Formula & Symmetry & System & measured & Functional & Result \\
\hline
V4C3N & R-3m & - & - & r2SCAN & ΔH$_{f}$ -0.67 eV atom⁻¹ \\
Co$_{2}$ScAl$_{3}$O$_{8}$ & No. 212 & - & - & r2SCAN+U & average volume per atom 10.1 Å³ per atom \\
Lu$_{2}$AgCuS$_{4}$ & No. 156 & - & - & r2SCAN & density ρ 6.43 g cm⁻³; energy above the convex hull of competing phases 6 meV/atom; cohesive energy 4.92 eV atom⁻¹ \\
KLiZnGeP$_{4}$ & No. 82 & - & - & r2SCAN & density ρ 2.73 g cm⁻³; energy above the convex hull of competing phases 45 meV/atom; cohesive energy 3.10 eV atom⁻¹ \\
Zr$_{3}$Ni$_{3}$InSb$_{2}$ & No. 44 & - & - & LDA & ΔH$_{f}$ -0.73 eV atom⁻¹ \\
CdInCl$_{3}$ & No. 62 & - & - & HSE06 & theoretical bandgap energy 2.92 eV \\
LaAu$_{5}$ & No. 191 & - & - & r2SCAN & ΔH$_{f}$ -0.49 eV atom⁻¹ \\
CuAu-ordered CuInTe2 & P-4m2 & - & CuInTe2 (I-42d): band gap 0.95 eV & HSE06 & theoretical bandgap energy 0.87 eV \\
InSb$_{2}$Se$_{3}$S$_{3}$ & No. 162 & - & - & r2SCAN+rVV10 & average volume per atom 24.7 Å³ per atom \\
NaSrP & No. 189 & elements: metals & - & r2SCAN & formation energy E$_{f}$ of the most favorable swap defect between two different elements 0.87 eV \\
Ba$_{16}$SrV$_{7}$I$_{48}$ & No. 2 & - & - & r2SCAN+U+rVV10 & average volume per atom 39.9 Å³ per atom \\
LiCuHgHfO$_{4}$ & No. 10 & - & - & HSE06 & ΔH$_{f}$ -1.90 eV atom⁻¹ \\